Calculated properties

| crystal | space group | method | remark | result | lab value |
|---|---|---|---|---|---|
| Ca4AsSbO | I4mm | M05-2X | - | calculated bandgap energy 4.30 eV | - |
| tetragonal lithium aluminum selenide | I-42d | HSE06 | - | calculated bandgap energy 3.97 eV | LiAlSe2 (Pna21): band gap = 3.6 eV (powder, optical band gap) |
| monoclinic ordered Sc3Pt2Al0.5Ga0.5 | C2/m | PBEsol | - | enthalpy of formation -1.03 eV/atom | - |
| orthorhombic Sn3SeTe2 | Immm | optB88-vdW | doubtful: the gap is so narrow that the bands may be crossed or inverted | calculated minimum direct band gap 0.025 eV | - |